formula; space group; lab value; method; bulk modulus [GPa]
MnFeNi; P3m1; -; MEAM (force field); 164
Al₂GaNi₂; P3m1; -; SevenNet-0 (machine-learned potential); 132
Bi₂LaPb; P4/mmm; -; LDA; 60
In₆SSe₅; Cm; -; PET-OMat-S+D3(BJ) (machine-learned potential); 27
CuAu-ordered GaAs₀.₅P₀.₅; -; -; PBEsol; 77
CsNa4Ba; P-6m2; -; PET-MAD-S 1.6 (machine-learned potential); 6
CoNi2; P-3m1; -; PET-OMat-S (machine-learned potential); 194
Al₄GaInP₆; Cm; -; GFN1-xTB (tight binding); 70
Hg₃S₂Se₃TeZn₃; P31m; -; Stillinger-Weber (force field); 66
CoPtGeSi; P21; -; PET-OMat-S (machine-learned potential); 157
C₂NTi₃; Immm; -; PET-OMAD-S (machine-learned potential); 259
AgFe₃; Pm3̄m; -; PBEsol; 180
FeNi₂Pt; Pmmm; -; PBEsol; 231
NaH; Fm-3m; bulk modulus = 19.4 GPa (powder, high-pressure X-ray diffraction); PBEsol+D3(BJ); 27
PtAgCu2; Pmm2; -; PET-MAD-S 1.6 (machine-learned potential); 141
Co₄Fe; Immm; -; PET-OMat-S (machine-learned potential); 175